First-principles data

Within DFT (r2SCAN), In7Si (R-3m, No. 166) is found to have a V/N of 26.5 Å³ per atom.
Within DFT (r2SCAN), Fe8N (I4/mmm, No. 139) is found to have a V/N of 11.2 Å³ per atom.
Within DFT (r2SCAN), RuAl2Si (Cmcm, No. 63) is found to have a V/N of 14.7 Å³ per atom.
NbSn2 (I4/mcm) was studied in r2SCAN+rVV10, where its V/N equals 22.2 Å³ per atom. In the lab, NbSn2 (Fddd) shows a volume of 22.19 Å³/atom (diffraction).